{"compound": "NbS2 (niobium disulphide)", "space_group": "R-3m, no. 166", "method": "PBE+D3(BJ)", "volume [Å³ per atom]": 18.9}
{"compound": "In5P2As3", "space_group": "R3m", "system": "(11-20) surface, 4.3 Å film", "method": "PBE", "mean distance to the nearest neighbour [Å]": 2.564, "distance between the film's outermost nuclei [Å]": 2.832, "shortest distance between two atoms [Å]": 2.513}
{"compound": "CuPt-ordered InAlP2", "space_group": "R3m, no. 160", "system": "neutral vacant P site (Va_P) (next to 3 Al and 1 In), 28-atom cell", "method": "PBEsol", "mean outward shift of the defect site's first shell of neighbours [Å]": -0.128, "largest shift of a host atom [Å]": 0.894}
{"compound": "Ru-Ir compound RuIr", "space_group": "R-3m, no. 166", "method": "revPBE", "density of states within about 0.2 eV of the Fermi level [states/eV per atom]": 0.934, "mean Fermi velocity [10⁵ m/s]": 6.783}
{"compound": "4H-SiC", "space_group": "P63mc", "system": "(10-10) surface, 5.3 Å film, hydrogen-capped", "method": "HSE06", "ionization potential [eV]": 5.76}
{"compound": "Sc2O3 (scandia)", "space_group": "R-3c, no. 167", "system": "(0001) surface, 9.6 Å film", "method": "r2SCAN", "surface energy [J/m²]": 1.50}
{"compound": "Ge3 Si2 Sn1", "space_group": "I-4m2, no. 119", "method": "PBE", "remark": "doubtful: it includes the strain energy of another functional's geometry", "energy of formation [eV per atom]": 0.09}
{"compound": "SiO2 (silicon dioxide)", "space_group": "Ima2, no. 46", "system": "neutral vacant Si site (Va_Si), 36-atom cell", "method": "r2SCAN+D3(BJ)-ATM", "net spin moment of the cell [μB]": 4, "largest spin moment on one atom [μB]": 0.766}
{"compound": "As1 Ga1 P1 Tl1", "space_group": "P3m1, no. 156", "system": "(11-20) surface, 10.2 Å film", "method": "PBEsol", "surface energy [J/m²]": 0.33}
{"compound": "Cd1 Hg6 Se2 Te5", "space_group": "R3m, no. 160", "method": "MACE-MPA-0 (machine-learned potential)", "bulk modulus [GPa]": 37}
{"compound": "HfVO4", "space_group": "I-4m2", "method": "PW91", "largest spin moment on one atom [μB]": 0.972}
{"compound": "LiGaSe2 (LGSe)", "space_group": "R3m, no. 160", "method": "PBE", "remark": "without LO-TO splitting", "top optical phonon [cm⁻¹]": 407}
{"compound": "TiW3Cu4", "space_group": "I4mm", "method": "vdW-DF-cx", "energy of formation [eV per atom]": 0.26}
{"compound": "HfZr2N3", "space_group": "I4/mmm", "system": "(001) surface, 13.6 Å film", "method": "PBE", "work function [eV]": 2.10}
{"compound": "MgLa2Ni2", "space_group": "P4/mbm", "system": "neutral La vacancy, 30-atom cell", "method": "PW91", "density of states within about 0.4 eV of the Fermi level [states/eV per atom]": 0.737}
{"compound": "C1 N1 Ti1 Zr1", "space_group": "P4/mmm, no. 123", "system": "(110) surface, 9.0 Å film", "method": "LDA", "work function [eV]": 3.54}
{"compound": "C1 Ge2 Si3", "space_group": "I-4m2, no. 119", "method": "LDA", "energy of formation [eV per atom]": 0.29}
{"compound": "HfTaNb2C4 (hafnium tantalum niobium carbide)", "space_group": "P4/mmm, no. 123", "method": "PBEsol", "lattice constant a [Å]": 4.481, "lattice constant c [Å]": 4.482}
{"compound": "Ge2 S1 Te1", "space_group": "Cm, no. 8", "system": "(010) surface, 6.0 Å film", "method": "HSE06@PBE", "ionization potential [eV]": 5.29}
{"compound": "2H-gallium antimonide", "system": "(10-10) surface, 11.2 Å film", "method": "r2SCAN", "surface energy [J/m²]": 0.48}
{"compound": "As1 In3 N1 P1", "space_group": "Cm, no. 8", "system": "(010) surface, 8.1 Å film", "method": "HSE06+D3(BJ)", "calculated smallest direct gap [eV]": 1.587}
{"compound": "CdCl2-type cobalt(II) chloride", "system": "nanosheet, 5 layers", "method": "LDA", "largest spin moment on one atom [μB]": 2.451}
{"compound": "NiAs-type chromium monotelluride", "system": "(11-20) surface, 4.1 Å film", "method": "WC", "density of states within about 0.4 eV of the Fermi level [states/eV per atom]": 0.638, "spin polarisation near the Fermi level [%]": 94.63, "largest spin moment on one atom [μB]": 4.174}
{"compound": "NiPS3 (nickel thiophosphate)", "space_group": "C2/m, no. 12", "method": "r2SCAN+rVV10", "largest spin moment on one atom [μB]": 1.411, "expt.": "ordered moment = 1.05 μB (monoclinic layered honeycomb, for Ni, quoted from earlier experiment)"}
{"compound": "Li2CoCl4 (lithium cobalt chloride)", "space_group": "Cmmm, no. 65", "system": "substitutional Sb impurity at the Co site (Sb_Co), 1 in 4", "method": "PBEsol", "net spin moment of the cell [μB]": 7.999, "largest spin moment on one atom [μB]": 2.340}
{"compound": "HfTiSe4", "space_group": "Pc", "system": "(010) surface, 6.5 Å film", "method": "WC", "remark": "doubtful: it includes the strain energy of another functional's geometry", "surface energy [J/m²]": 0.41}
{"compound": "ZrMoTe8", "space_group": "P422", "method": "PET-OMAD-S (machine-learned potential)", "energy of formation [eV per atom]": -0.36}
{"compound": "γ-brass Au5Cd8", "system": "substitutional Ag impurity at the Au site (Ag_Au) (13-fold site), 1 in 10", "method": "LDA", "remark": "doubtful", "density of states within about 0.4 eV of the Fermi level [states/eV per atom]": 0.211}
{"compound": "Al1 Ga1 Ge1 O5", "space_group": "Pc, no. 7", "method": "PBEsol", "remark": "doubtful: it includes the strain energy of another functional's geometry", "energy of formation [eV per atom]": -2.13}
{"compound": "wurtzite lithium chloride", "system": "(11-20) surface, 5.9 Å film", "method": "PBE", "electron affinity [eV]": 1.65}
{"compound": "MnSO4 (manganese(II) sulfate)", "space_group": "Cmcm, no. 63", "system": "substitutional N impurity at the O site (N_O) (3-fold site), 4.17% N", "method": "PBE", "net spin moment of the cell [μB]": 29, "largest spin moment on one atom [μB]": 4.494}
{"compound": "Ca4 F6 O1", "space_group": "P4_2/nmc, no. 137", "method": "PBEsol", "energy of formation [eV per atom]": -3.78}